DFT results

Sn₂Si (#74)
functional: WC
electronic DOS in a window of about ±0.2 eV centered on the Fermi energy: 0.100 states/eV per atom

ordered Cd₀.₇₅Zn₀.₂₅Se (#4), +0.5% uniaxial deformation along [001]
functional: DFT (r2SCAN)
average volume per atom: 27.3 Å3/atom

h-BN, +2% uniaxial deformation along [11-20]
functional: HSE06@PBE
calculated electronic band gap: 4.75 eV
measured: unstrained BN (hexagonal, P63/mmc): band gap 6.4 eV (approximate)

Li₂SbBiO₆ (#146)
functional: RPBE
remark: doubtful: it includes the strain energy of another functional's geometry
formation enthalpy: -1.19 eV per atom

Cd2SeSO8 (Amm2), -1.6% biaxial strain in the (001) plane
functional: DFT-PBE
lattice parameter along the a axis: 7.238 Å
cell length b: 5.471 Å
c: 8.671 Å
theoretical density: 4.486 g/cm³
mean NN distance: 1.698 Å
min. Se–1NN distance: 1.653 Å

Cr3Ge (Pm-3m), -1.5% biaxial strain in the (111) plane
functional: DFT-PBEsol
average volume per atom: 11.7 Å3/atom

YSc₆N₇ (#166), biaxial ε∥ = -0.5%, (0001) plane
functional: PET-OMat-S (machine-learned potential)
E_strained − E_unstrained: 0.835 meV per atom
⟨σ∥⟩ (tension positive): -2.240 GPa

ordered W₀.₅Mo₀.₅S₂ (#187), under 3 GPa
functional: GW (G₀W₀@PBE)
calculated electronic band gap: 1.09 eV
measured: W0.5Mo0.5S2 (alloy, P63/mmc) at ambient pressure: band gap 1.4 eV (photoluminescence at ambient conditions)

TiPt2Al3 (P-3m1)
functional: DFT-PBEsol
remark: doubtful: it includes the strain energy of another functional's geometry
formation enthalpy: -0.54 eV per atom

LiLaBi2O7 (I-4m2)
functional: MACE-MPA-0 (machine-learned potential)
wavenumber of the lowest-lying optical phonon at the Brillouin zone centre (negative if imaginary): 52.28 cm⁻¹

MgCo₂ (#194), ferromagnetic (11-20) planes stacked antiferromagnetically
functional: DFT (LDA)
remark: doubtful
electronic DOS in a window of about ±0.4 eV centered on the Fermi energy: 1.308 states/eV per atom

ordered PdNiSi₀.₅Ge₁.₅ (#6), biaxial ε∥ = -1.5%, (001) plane
functional: DFT-PBEsol
lattice parameter along the a axis: 5.402 Å
cell length b: 3.433 Å
c: 6.062 Å
theoretical density: 8.511 g/cm³
mean NN distance: 2.378 Å
min. Ge–1NN distance: 2.385 Å

HfCo2 (Fd-3m), at 3 GPa
functional: DFT (r2SCAN)
average volume per atom: 12.9 Å3/atom
measured: HfCo2 (Fd-3m) at ambient pressure: volume 13.68 Å³/atom (diffraction)

GeSiN₂O (#8), -2.25% biaxial strain parallel to (001), zero out-of-plane strain
functional: HSE06@PBE
calculated electronic band gap: 5.25 eV

Nb₂CSi (#166), under 5 GPa
functional: DFT-PBE
volume change: -2.505 %

B2 MnPd (Pm-3m)
functional: DFT (r2SCAN)
remark: not the ground state
magnetic moment per atom: 2.28 Bohr magnetons per atom

Ga₃PAs₂ (#9)
functional: DFT-PBEsol
formation enthalpy: -0.34 eV per atom

TaWC₂ (#123)
functional: DFT-PBEsol
average volume per atom: 10.6 Å3/atom

ordered GeSb₂Se₀.₅Te₃.₅ (#8), -2.4% uniaxial deformation along [010]
functional: rVV10
average volume per atom: 31.8 Å3/atom

Sr₂ZrSnO₆ (#225), cell parameters taken from Ba₂ZrSnO₆
functional: B3LYP
calculated electronic band gap: 5.91 eV

HfGeSi₂N₄O₂ (#1)
functional: DFT-PBE
calculated electronic band gap: 3.45 eV

CuAu-ordered AlInAs2 (P-4m2), +2.4% biaxial strain in the (001) plane
functional: DFT-PBEsol
out-of-plane strain normal to (001): -2.703 %

ordered Al₀.₆Ga₀.₄P₀.₂As₀.₈ (#160)
functional: PET-OMat-S (machine-learned potential)
stiffness matrix element C44: 36.00 GPa
Voigt-Reuss-Hill Poisson ratio ν_VRH: 0.246
empirical Vickers hardness estimate: 6.158 GPa
aggregate compressional wave velocity VP: 5.524 km s⁻¹
shear sound speed (polycrystalline): 3.206 km s⁻¹
ΘD (elastic): 372.1 K

NiClI, sheet, strained -0.5% along both in-plane axes
functional: DFT-PBEsol
magnetic moment per atom: 0.65 Bohr magnetons per atom